Computed values

| Compound | Symmetry | System | Functional | Remark | Result | lab value |
|---|---|---|---|---|---|---|
| orthorhombic Co1 Ti3 | No. 63 | neutral point defect Vac_Ti (14-fold site), 24-atom cell | r2SCAN+rVV10 | - | DOS within ~0.4 eV of E_F 1.210 states/eV per atom | - |
| monoclinic Cd3 Mg2 S2 Se3 (010) | No. 8 | 8.4 Å film | MS-B86bl | - | calculated energy gap 2.45 eV | - |
| CrFe2AlB4 | Pmmm | - | r²SCAN | - | a 2.901 angstrom; b lattice parameter 2.909 angstrom; c 8.056 angstrom | - |
| rhombohedral Pt3 Se4 Te2 | No. 146 | point defect Br_Te (site 2 of 2), 1 in 8 | r2SCAN+D3(BJ) | - | ΔE_sub 0.57 eV | - |
| trigonal I2 La2 Sn1 | No. 164 | - | HSE06+D3 | - | average volume per atom 41.0 Å³/atom | - |
| Eu1 Hg3 | - | slab model of the (0001) surface, about 8 Å thick, with Cd for the outermost Eu | r²SCAN | - | electron work function 3.90 eV | - |
| L12 Pt3Ag | - | - | BLYP | - | DOS within ~0.4 eV of E_F 0.862 states/eV per atom | - |
| tetragonal Co4 Sc2 Ti1 Zr1 | No. 123 | - | GGA-PBEsol | - | density 6.762 g/cc; mean nearest-neighbour distance 2.627 angstrom; mean nearest-neighbour (NN) distance of titanium for a coordination number of 8 2.607 angstrom; mean nearest-neighbour (NN) distance of zirconium for a coordination number of 8 2.686 angstrom | - |
| tetragonal Cu1 In4 (001) | No. 125 | 11.5 Å film | GGA-PBEsol | - | mean nearest-neighbour distance 2.725 angstrom; slab thickness d between the centres of the outermost atoms 8.595 angstrom; separation of the closest pair of atoms 2.723 angstrom | - |
| monoclinic Hf2 O7 Pb1 Zr1 | No. 11 | - | AM05 | doubtful: it includes the strain energy of another functional's geometry | formation energy -3.08 eV per atom | - |
| tetragonal Nb1 Sn2 (101) | No. 140 | 6.5 Å film | DFT-LDA | doubtful: the cells may differ in a second way, such as a distortion that only some of them made, so their differences needn't come from the stated change | DOS within ~0.2 eV of E_F 0.761 states/eV per atom | - |
| hexagonal Mo2 Te8 Ti1 W1 | No. 187 | point defect P_Te (site 1 of 4), 1 in 24 | DFT-LDA | - | DOS within ~0.4 eV of E_F 0.344 states/eV per atom | - |
| trigonal bismuth selenobromide | No. 156 | isolated sheet, 1 layer | rVV10 | - | electron effective mass 0.21 m_e | - |
| orthorhombic Ir4 Mn1 V3 | No. 65 | point defect Cu_Ir (site 2 of 2), 1 in 16 | GGA-PBEsol | doubtful | ΔE_sub 1.19 eV | - |
| hexagonal Ag3 As1 Ca3 P2 | No. 174 | - | GGA-PBEsol | - | formation energy -0.81 eV per atom | - |
| thallium oxychloride | - | point defect Br_Cl in a sheet, 1 in 8 | r2SCAN+rVV10 | - | ΔE_sub 0.15 eV | - |
| hexagonal Cu1 Ge2 La2 Pd1 (11-20) | No. 187 | 4.3 Å film | PET-OMat-S (machine-learned potential) | - | surface energy per unit area 1.09 J/m2 | - |
| trigonal Mo1 V5 | No. 164 | point defect W_V (site 1 of 3), 1 in 30 | MACE-MPA-0 (machine-learned potential) | - | ΔE_sub -0.10 eV | - |
| triclinic Mo2 Ru1 Te4 (001) | No. 2 | 14.1 Å film | HSEsol | - | E_vac − E_VBM 5.14 eV | - |
| α-gallium(II) bromide | - | - | GGA-PBEsol | - | calculated energy gap 2.43 eV | - |
| silicon diarsenide | - | isolated sheet | DFT-LDA | - | CBM depth below vacuum 3.96 eV | - |
| tetragonal Al1 Cu1 Pt2 | No. 139 | - | r2SCAN-L | - | DOS within ~0.4 eV of E_F 0.250 states/eV per atom | - |
| SnGeS2Se2 | Cm | sheet, 1 layer | PBEsol+D3(BJ) | doubtful | E_vac − E_VBM 5.86 eV | - |
| rubidium monoxide | - | slab model of the (10-10) surface, about 14 Å thick, with Cs for the outermost Rb | HSE12s | - | calculated energy gap 1.13 eV | - |
| rhombohedral IGZO | No. 160 | - | PBE0 | - | calculated widest DOS gap near the Fermi level E_F 3.732 eV; calculated energy gap between occupied and unoccupied states 3.732 eV | InGaZnO4 (R-3m): band gap 3.5 eV (single crystal) |
| Co5GeSi4 | P4/m | (101) surface, 9.7 Å film | DFT-LDA | doubtful: it includes the strain energy of another functional's geometry | surface energy per unit area 2.01 J/m2 | - |
| SrMnBi2 | C2 | - | vdW-DF2 | - | largest on-site spin moment 3.556 μ_B | SrMnBi2 (I4/mmm): ordered moment 3.75 μB (single crystal, for Mn, 10 K, single-crystal neutron diffraction) |
| InTaOBr4 | C2 | - | DFT-LDA | doubtful: it includes the strain energy of another functional's geometry | formation energy -1.52 eV per atom | - |
| trigonal Cd1 Ga2 Hf1 O6 (10-10) | No. 164 | 5.9 Å film | HSEsol | - | E_vac − E_VBM 6.78 eV | - |
| rhombohedral Cu5 Ge1 | No. 155 | neutral point defect Vac_Cu (next to 9 Cu and 3 Ge), 24-atom cell, Cu-rich | GGA-PBEsol | doubtful | formation enthalpy 0.67 eV | - |
| rhombohedral Cs2 K2 Sb2 Zn1 | No. 166 | neutral point defect Vac_Sb, 28-atom cell | TASK | - | M_tot per cell 1 μ_B; largest on-site spin moment 0.012 μ_B | - |
| rhombohedral Ga4 Ni3 Sr3 | No. 160 | neutral point defect Vac_Ga (6-fold site), 30-atom cell, from the pure elements | HSE | doubtful: it includes the strain energy of another functional's geometry | formation enthalpy 2.08 eV | - |